With HSE06@PBE, we obtain for Al2PSb (#115) a calculated minimum direct energy gap of 1.232 eV.

With PBE+D3(BJ), we obtain for ZrSSe (#156) (at the lattice parameters of SnSSe) a calculated minimum direct energy gap of 1.175 eV.

Experiment gives unstrained LiBr (rock salt, Fm-3m) a band gap of 7.6 eV (mostly low-temperature values). Calculations on wurtzite LiBr (P63mc) (-3% uniaxial strain along [1-100]) with GW (G0W0@PBE) yield a calculated minimum direct energy gap of 7.367 eV.

With DFT (PBEsol), we obtain for vacancy-ordered double perovskite PtRb2Br6 (at the lattice parameters of K2PtBr6) a calculated minimum direct energy gap of 1.125 eV.

With rev-vdW-DF2+U, we obtain for SrAl2SnO6 (R32) a calculated minimum direct energy gap of 0.788 eV.

When SiO2 (P42/mnm) is measured, the optical gap is 8.75 eV (single crystal, 290 K, optical absorption threshold). With HSE06@PBE, we obtain for SiO2 (#46) a calculated minimum direct energy gap of 7.690 eV.

Experimentally, unstrained Si3N4 (γ, spinel, Fd-3m) has a band gap of 5.05 eV. With DFT (PBEsol), we obtain for willemite-II Si3N4 (I-43d) (+1% biaxial strain in the (001) plane) a calculated minimum direct energy gap of 4.077 eV.

With HSE06@PBE, we obtain for an isolated sheet of aluminum nitride (AlN) a calculated minimum direct energy gap of 4.874 eV.

As measured, unstrained AlSb (zincblende, F-43m) has a smallest direct gap of 2.39 eV (0 K). Calculations on wurtzite AlSb (+2.25% biaxial (0001) strain at constant perpendicular cell length) with HSE06@PBE yield a calculated minimum direct energy gap of 1.341 eV.

With DFT (PBE), we obtain for gold indium oxide (AuInO3) (#15) (-3% equibiaxial strain in (010)) (remark: doubtful) a calculated minimum direct energy gap of 1.440 eV.

With r2SCAN meta-GGA, we obtain for PbTi2SnO6 (P4/mmm) (at 6 GPa) a calculated minimum direct energy gap of 1.447 eV.

Experiment gives HfSrO3 (Pnma) a band gap of 6.1 eV (film, spectroscopic ellipsometry). With HSE06 hybrid DFT, we obtain for tetragonal perovskite HfSrO3 a calculated minimum direct energy gap of 5.725 eV.